Simulation summary

With LDA, we obtain for Ta$_{3}$Ru$_{3}$P$_{2}$ in Pm a formation energy of -0.36 eV per atom. Calculations on MgZnO$_{2}$ in Cm with BLYP (remark: doubtful: it includes the strain energy of another functional's geometry) yield a formation energy of -2.41 eV per atom. With PBEsol, we obtain for Ta$_{3}$VSe$_{16}$I$_{2}$ in F222 a formation energy of -0.54 eV per atom. With MACE-MPA-0 (machine-learned potential), we obtain for BeO in Fm-3m a formation energy of -2.39 eV per atom. As measured, BeO (P63mc) has a formation enthalpy of -609.4 kJ/mol, or -3.158 eV/atom (298 K, Kubaschewski thermochemical tables). With MACE-MPA-0 (machine-learned potential), we obtain for WMo$_{2}$ in P$\bar{3}$m1 a formation energy of 0.00 eV per atom. With LDA, we obtain for Re2V2S7Te in P3m1 (remark: doubtful: it includes the strain energy of another functional's geometry) a formation energy of -0.69 eV per atom. Calculations on PdNiSi$_{2}$ in P4mm with PBE (remark: doubtful: it includes the strain energy of another functional's geometry) yield a formation energy of -0.40 eV per atom. Calculations on Pr3Mn9Ga2Ge3 in Pm with PBE yield a formation energy of 0.01 eV per atom. With PBEsol, we obtain for Sn4SeSTe2 in P4/mmm a formation energy of -0.31 eV per atom. With PBE, we obtain for Na2TaNbO6 in P4mm a formation energy of -2.59 eV per atom. With MACE-MPA-0 (machine-learned potential), we obtain for Al8P7Sb in R3m a formation energy of -0.55 eV per atom. With rev-vdW-DF2, we obtain for Mo$_{4}$SeTe$_{7}$ in Pm a formation energy of -0.30 eV per atom. Calculations on LiCu7O4 in C2/m with PBE+D4 (remark: doubtful: it includes the strain energy of another functional's geometry) yield a formation energy of -0.49 eV per atom. Calculations on a 2D slab of WMoTe$_{4}$ with r2SCAN (remark: doubtful: it includes the strain energy of another functional's geometry) yield a formation energy of -0.20 eV per atom. Calculations on Sc2InGa2N5 in R3m with PET-OMat-S (machine-learned potential) yield a formation energy of -0.71 eV per atom. Calculations on SnSi5 in P3m1 with LDA yield a formation energy of 0.10 eV per atom. Calculations on Fe$_{2}$PtNi in P3m1 with SCAN (remark: doubtful: it includes the strain energy of another functional's geometry) yield a formation energy of -0.07 eV per atom. Calculations on HfZrO4 in Pc with PBEsol yield a formation energy of -3.63 eV per atom. With MACE-MPA-0 (machine-learned potential), we obtain for PdPb$_{2}$Zn in Pmm2 a formation energy of -0.05 eV per atom. Calculations on 1T-TiTe$_{2}$ with PBE+D3(BJ) yield a formation energy of -0.70 eV per atom. Experimentally, it has a formation enthalpy of -50.9 kcal/mol, or -0.736 eV/atom. With PBEsol, we obtain for MoS$_{3}$ in Pm$\bar{3}$m a formation energy of -0.04 eV per atom. When MoS3 (phase not stated) is measured, the formation enthalpy is -61.2 kcal/mol (298 K). With PBEsol, we obtain for NiCd$_{2}$ZnSe$_{4}$ in Pm (remark: doubtful: it includes the strain energy of another functional's geometry) a formation energy of -0.24 eV per atom. With PBEsol, we obtain for Cs3LaBr6 in Fm-3m a formation energy of -1.96 eV per atom. With SevenNet-0 (machine-learned potential), we obtain for NaZnSn in P6$_{3}$/mmc (remark: doubtful: it relaxed to a cell whose proportions differ from the given one's by over 8%) a formation energy of -0.14 eV per atom. Calculations on YSc$_{3}$In$_{3}$N$_{7}$ in I4mm with PBEsol (remark: doubtful: it includes the strain energy of another functional's geometry) yield a formation energy of -1.26 eV per atom. With WC, we obtain for NiFe in Pm-3m (remark: doubtful: it includes the strain energy of another functional's geometry) a formation energy of 0.08 eV per atom. Calculations on La4N2S3 in Pnnm with PBE yield a formation energy of -1.95 eV per atom. With PBEsol, we obtain for MnV$_{2}$RuO$_{6}$ in R3 a formation energy of -1.83 eV per atom. With optB88-vdW, we obtain for ScGaO$_{3}$ in P6$_{3}$/mmc (remark: doubtful: it includes the strain energy of another functional's geometry) a formation energy of -2.95 eV per atom. With PET-MAD-S 1.6 (machine-learned potential), we obtain for In3GaPSb3 in Pmm2 a formation energy of -0.22 eV per atom. Calculations on a 2D slab of Bi$_{2}$S$_{3}$ with PBE yield a formation energy of -0.35 eV per atom. Calculations on CaZrO$_{3}$ in P4mm with PBEsol yield a formation energy of -3.30 eV per atom. In experiments on CaZrO3 (perovskite, Pnma), the formation enthalpy is -1766.9 kJ/mol (298.15 K).